- SiGe9 (space group Imm2): SevenNet-l3i5 (machine-learned potential) (remark: without LO-TO splitting) highest Γ-point phonon frequency 335 cm-1
- GeSiO2S2 (space group C2): PBEsol (remark: without LO-TO splitting) highest Γ-point phonon frequency 1025 cm-1
- zinc-blende CdTe, +0.75% equibiaxial strain in (001): PET-OMAD-S (machine-learned potential) (remark: without LO-TO splitting) highest Γ-point phonon frequency 143 cm-1 [experiment: unstrained CdTe (F-43m): highest zone-centre phonon 141 cm⁻¹ (Raman scattering)]
- NbScSe3 (space group R-3): PET-OMAD-S (machine-learned potential) (remark: without LO-TO splitting) highest Γ-point phonon frequency 297 cm-1